We ran DFT-r2SCAN on Er3NiAl2Si3 in Amm2 and found that its ΔH_f is -0.73 eV per atom.
When NaMnF4 in I4_1md, No. 109 is calculated with r²SCAN+U, the maximum spin polarization of the current over all directions is 0.0 %, the maximum altermagnetic splitting ΔE_max is 0.00 eV, the average AM spin splitting is 0.000 eV and the stabilization energy of the best altermagnetic state over the best non-altermagnetic state is -13.0 meV per magnetic atom.
In experiments on Rb2MnCl6 (Fm-3m), the volume is 26.45 Å³/atom (diffraction). When K2PtCl6-type Rb2MnCl6 is calculated with DFT-PBE, the cell volume per atom is 29.0 A^3/atom.
When Rb2CoCl4F2 in I4/mmm, No. 139 is calculated with r²SCAN+rVV10, the calculated min. direct gap is 0.64 eV.